HSE06 run on orthorhombic LaCuS2 (space group Pnma, #62), (100) surface plane, film 21.5 angstroms in thickness finished: average nearest-neighbor distance = 2.441 Å, vertical distance between the film's topmost and bottommost nuclei = 20.08 Å, shortest interatomic distance = 2.297 Å
revTPSS run on O1-NiO2 (space group P-3m1), Ir substituting for Ni, 1 in 9 finished: net spin magnetisation per cell = 1.002 μ_B, maximum site-projected spin moment = 0.525 μ_B
r²SCAN+SOC run on La2Rh2Ga (space group Cmce), (110) surface, 5.1 Å film finished: electronic DOS in a window of about ±0.2 eV centered on the Fermi energy = 0.823 states/eV per atom
r2SCAN run on tetragonal Mg2Sc3Cu (space group P4/mmm, #123), (110) surface plane, film 9.2 angstroms in thickness finished: E_vac − EF = 3.47 eV
PBEsol run on hexagonal CsVI3 (space group P6_3/mmc, #194) (remark: not the ground state) finished: magnetic moment per atom = 0.60 Bohr magnetons per atom
r2SCAN run on orthorhombic Zr2Pd2Au (space group Cmcm, #63), (001) surface plane, film 7.3 angstroms in thickness finished: surface energy per unit area = 1.51 J/m^2
HSEsol run on tetragonal Ru2IrSi3 (space group P4/mmm, #123), (110) surface plane, film 4.2 angstroms in thickness finished: calculated band-gap energy = 0.00 eV
r²SCAN+D3(BJ) run on AlB2-type YB2 (space group P6/mmm), (10-11) surface, 20.5 Å film finished: surface energy per unit area = 2.08 J/m^2
r2SCAN run on triclinic CoAu2Sn4 (space group P-1, #2) finished: lattice constant a = 4.103 Å, b = 6.691 Å, lattice parameter c = 6.742 Å, mass density = 10.19 g cm⁻³, average nearest-neighbor distance = 2.636 Å, average distance between Co and its 8 nearest neighbours = 2.639 Å
PBEsol+DMFT run on orthorhombic Ca3CrN3 (space group Cmcm, #63), (001) surface plane, film 10.0 angstroms in thickness finished: maximum long-time d-shell magnetic moment in the paramagnetic phase = 1.661 μ_B, largest instantaneous d-shell magnetic moment = 2.259 μ_B
PET-MAD-S 1.6 (machine-learned potential) run on monoclinic MgLaCu2Ga2 (space group C2/m, #12), neutral interstitial helium, relative to the pure elements, supercell of 24 atoms finished: defect formation energy = 1.37 eV
HISS run on tetragonal Pu2Ni2Sn (space group P4/mbm, #127), (100) surface plane, film 7.0 angstroms in thickness (remark: not the ground state) finished: E_vac − EF = 3.03 eV
PBEsol run on orthorhombic V2MoSi (space group Ama2, #40) finished: elastic Debye temperature θD = 599.0 K
GAM run on Cr3Si-type Ti3Pt finished: electronic DOS in a window of about ±0.4 eV centered on the Fermi energy = 1.310 states/eV per atom
GW (G0W0@HSE06) run on monoclinic ZrPtSSe3 (space group Pm, #6), neutral antisite sulfur on the selenium sublattice (site 3 of 3), 24-atom supercell finished: calculated widest gap in the density of states around EF = 1.209 eV, calculated E_gap (HOMO-LUMO) = 1.209 eV
SevenNet-0 (machine-learned potential) run on tetragonal Hf2Ge (space group I4/mcm, #140), scandium substitutional on hafnium, substituted fraction x = 1/16 finished: energy of substitution = 0.03 eV
PBEsol run on triclinic Sc2Hf2N3 (space group P-1, #2), neutral hafnium monovacancy, relative to the pure elements, supercell of 28 atoms finished: defect formation energy = 4.07 eV
AM05 run on hexagonal TiSiC2 (space group P6_3mc, #186), indium substitutional on silicon, substituted fraction x = 1/8 (remark: doubtful: it includes the strain energy of another functional's geometry) finished: energy of substitution = 3.39 eV
LDA run on tetragonal Cd3Hg2S4Se (space group I-4m2, #119), (100) surface plane, film 4.2 angstroms in thickness (remark: doubtful: it includes the strain energy of another functional's geometry) finished: surface energy per unit area = 0.37 J/m^2
HSE06 run on cubic Ni2As (space group Fm-3m, #225), silver substitutional on nickel, substituted fraction x = 1/16 (remark: doubtful: it includes the strain energy of another functional's geometry) finished: energy of substitution = 1.35 eV
MACE-MPA-0 (machine-learned potential) run on SrVCoP2 (space group I-4m2) finished: polycrystalline shear modulus in the Voigt-Reuss-Hill approximation = 31.43 GPa, Hill-averaged Young's modulus = 81.98 GPa, elastic tensor component C11 = 127.9 GPa, elastic tensor component C12 = 46.45 GPa, elastic tensor component C13 = 50.28 GPa, elastic tensor component C33 = 86.86 GPa
r²SCAN+SOC run on Sc3AsS2 (space group P-3m1), (10-10) surface, 9.6 Å film finished: surface energy per unit area = 1.29 J/m^2
r²SCAN+D3(BJ)-ATM run on calcium metagermanate wollastonite (space group P-1, #2), bismuth substitutional on germanium (site 2 of 3), substituted fraction x = 1/6 finished: energy of substitution = 3.92 eV
TASK run on Ba5Au2O8 (space group I4/mmm), Zn substituting for Au, 1 in 4 finished: calculated widest gap in the density of states around EF = 1.798 eV, calculated E_gap (HOMO-LUMO) = 0.372 eV
LDA run on hexagonal NbNi3 (space group P6_3/mmc, #194) (remark: doubtful: it includes the strain energy of another functional's geometry) finished: ΔEf = -0.32 eV atom⁻¹ [measured: NbNi3 (Pmmn): formation enthalpy = -130 kJ/mol (give or take 0.049, by calorimetry)]
PBEsol run on orthorhombic Al2B4N3P3 (space group C222, #21), neutral nitrogen monovacancy (next to 2 B), relative to the pure elements, supercell of 48 atoms finished: defect formation energy = 3.81 eV
r²SCAN+SOC run on AgCu2Zn3 (space group P4/mmm), (110) surface, 8.0 Å film (remark: doubtful) finished: electronic DOS in a window of about ±0.2 eV centered on the Fermi energy = 0.380 states/eV per atom
r2SCAN run on trigonal YAgS2 (space group P3m1, #156), (11-20) surface plane, film 10.0 angstroms in thickness finished: IP = 5.24 eV
SevenNet-0+D3(BJ) (machine-learned potential) run on hexagonal zinc telluride (ZnTe) (space group P6_422, #181), nickel substitutional on zinc, substituted fraction x = 1/12 finished: energy of substitution = 0.59 eV
r2SCAN run on α-magnesium sesquicarbide, bromine substitutional on magnesium, substituted fraction x = 1/16 finished: net spin magnetisation per cell = 1 μ_B, maximum site-projected spin moment = 0.147 μ_B
PBEsol run on orthorhombic B6AlInSb6As2 (space group Fmm2, #42) finished: electronic DOS in a window of about ±0.4 eV centered on the Fermi energy = 0.154 states/eV per atom, energy relative to the composition-weighted average of B3AlSb3As and B3InSb3As in their Pmm2 forms = 3.140 meV atom⁻¹
r2SCAN run on AgZn2GaSe4 (space group Pm), Sn substituting for Ga, 1 in 4 finished: lattice constant a = 6.718 Å, b = 4.059 Å, lattice parameter c = 7.192 Å, average of the 4 shortest interatomic distances from the doping site = 2.730 Å, change in average atomic volume = 2.212 %